Simulation summary

Ba4Zr3TiO12 (barium zirconium titanium oxide) (space group Im-3m, #229) / DFT-HSE06 / volume: 14.2 Å³ per atom
BaGe2SeS4 (space group C2) / r2SCANh / calculated band gap: 3.50 eV
Cs2Te (cesium telluride) (space group Pnma, #62) / HSE06, on r2SCAN's cells / HSE06 gap's slope with pressure: 250.7 meV per GPa
La2CoPtO6 (space group P21/c) / r2SCAN+U / volume: 12.6 Å³ per atom
LiLaMgSb2 (lithium lanthanum magnesium antimonide) (space group P3m1, #156) / DFT-r2SCAN / calculated band gap: 0.90 eV
KFeO2 (potassium iron oxide) (space group Pna21, #33) / PBE+U / volume: 16.7 Å³ per atom [experiment: KFeO2 (Pbca): volume 15.55 Å³/atom (diffraction)]
Mg2SiS4 (space group I-4, #82) / DFT-PBE / volume: 22.8 Å³ per atom
BaPb2F6 (barium lead fluoride) (space group P-6, #174) / HSEsol / volume: 15.8 Å³ per atom
CaMnN2 (space group R-3m) / DFT-HSE06 / volume: 10.8 Å³ per atom
Y3Os (space group Pnma) / DFT-r2SCAN / net moment: 0.00 μB per atom
CaTm2O4 (calcium thulium oxide) (space group Pnma, #62) / DFT-HSE06 / density: 7.90 g/cm³ / energy above competing phases: 49 meV/atom
LiBiS2 (lithium bismuth sulfide) (space group R-3m, #166) / DFT-HSE06 / volume: 21.3 Å³ per atom
Ti2MoAl (space group Fm-3m) / linear response in r2SCAN / electron-phonon coupling λ in r2SCAN: 0.41
KMnH2F6 (space group P-1, #2) / r2SCAN+rVV10 (remark: the magnetic order is undecided) / largest atomic moment: 3.18 μB / magnetisation: 0.38 T / lead of parallel spins over the best other order: 0.0 meV per magnetic atom
TiOsS2I2 (space group Imm2, #44) / r2SCAN+rVV10 / density: 6.46 g/cm³ / energy above competing phases: 125 meV/atom / cohesive energy: 4.50 eV/atom
Zr5Te3 (zirconium telluride) (space group P63/mcm, #193) / DFT-r2SCAN / energy of formation: -0.66 eV per atom
Fe3O2F5 (space group Cc) / r2SCAN+U / volume: 11.2 Å³ per atom
Co2CrO6 (cobalt chromium oxide) (space group P-31m, #162) / r2SCAN+rVV10 / volume: 9.7 Å³ per atom
PdPt3S4 (palladium platinum sulfide) (space group P42/m, #84) / r2SCAN+rVV10 / density: 9.94 g/cm³ / energy above competing phases: 12 meV/atom / cohesive energy: 4.88 eV/atom
Zn3Mn2F12 (zinc manganese fluoride) (space group C2/m, #12) / r2SCAN+U+rVV10 / energy of formation: -2.65 eV per atom
Fe3SbO6 (space group P1, #1) / r2SCAN+U / energy of formation: -1.62 eV per atom
Nb2SeI5 (space group Cc, #9) / r2SCAN+rVV10 / volume: 33.2 Å³ per atom
Y(OH)F2·H2O (space group Pnma, #62) / DD-r2SCANH with spin-orbit coupling / excess of the least direct gap over the band gap by DD-r2SCANH: 0.02 eV
Cs2NbVBr6 (cesium niobium vanadium bromide) (space group P-6m2, #187) / r2SCAN+U+rVV10 / density: 4.72 g/cm³